orthorhombic ordered GaAs₀.₄Sb₀.₆ (Imm2), (100)-oriented surface, t_film = 4.2 Å; DFT (r2SCAN); calculated bandgap 1.4 eV
1T-titanium diselenide, 2D sheet, layer count 2; DFT (PBEsol); workfunction 5.4 eV
rhombohedral Mo₃Se₄ (R3̄m); PBE+D3(BJ); formation energy from the elements -0.2 eV/atom
InGa2N3 (P63mc), Mg substituting for Ga (site 2 of 2), 1 in 12; DFT (r2SCAN); calculated largest eigenvalue gap in the neighborhood of the Fermi level 1.096 eV; calculated HOMO-LUMO energy gap ΔEHL 0.000 eV
monoclinic vanadium tetrafluoride (VF₄) (P2₁/c); r²SCAN+D3(BJ); a 5.208 Å; lattice constant b 4.941 Å; c-axis length 5.332 Å; mass per unit volume 3.486 g cm⁻³; mean nearest-neighbor separation 1.813 Å; β angle of the conventional unit cell 118.2 degrees; vs measured: density 3.15 g/cm³ (293 K, pyknometry)
BC8 silicon, (110)-oriented surface, 9.3 Å thick hydrogen-passivated film; DFT (PBEsol); calculated minimum direct energy gap 0.374 eV; vs measured: bulk Si (BC8, Ia-3): band gap 0.03 eV (direct)
trigonal ordered Sn₀.₅Ge₀.₂₅Si₀.₂₅ (P3m1), Vac(Sn) (q = 0) defect (site 3 of 4), pure-element reservoirs, 32-atom supercell; DFT (r2SCAN); E_f 3.0 eV
monoclinic Bi₂Sb₂Se₃Te₃ (Cm); PET-OMAD-S+D3(BJ) (machine-learned potential); formation energy from the elements -0.2 eV/atom
Y3In3Al2N8 (Cm); DFT (LDA) (remark: doubtful); reciprocal of the direction-averaged inverse hole effective mass 0.736 m_0
wurtzite zinc(II) selenide, +2% biaxial strain in the (0001) plane; hybrid DFT (HSE06); calculated largest eigenvalue gap in the neighborhood of the Fermi level 2.177 eV; calculated HOMO-LUMO energy gap ΔEHL 2.177 eV; vs measured: unstrained ZnSe (wurtzite, P63mc): band gap 2.83 eV (300 K, direct)
triclinic SiGe₃N₄O₂ (P1), Si(Ge) (q = 0) defect (site 1 of 3), pure-element reservoirs, 30-atom supercell; DFT (r2SCAN) (remark: doubtful: it includes the strain energy of another functional's geometry); E_f -3.0 eV
tetragonal Sn₂Ru (I4/mcm), (101)-oriented surface, t_film = 8.5 Å; DFT (PBEsol); density of states N(E) averaged over approximately EF ± 0.2 eV 0.683 states/eV per atom
orthorhombic WNb (Cmmm), (100)-oriented surface, t_film = 9.6 Å; DFT (PBEsol); density of states N(E) averaged over approximately EF ± 0.2 eV 1.250 states/eV per atom
fcc titanium; DFT (PBE); volume per atom 17 Å3/atom; vs measured: Ti (P63/mmc): volume 17.66 Å³/atom (diffraction)
Ge8Te5Se3, sheet; DFT (LDA); formation energy from the elements 0.0 eV/atom
orthorhombic GeSc₂SeTe₃ (Imm2), (100)-oriented surface, t_film = 11.6 Å; DFT (LDA); CBM depth below vacuum 4.5 eV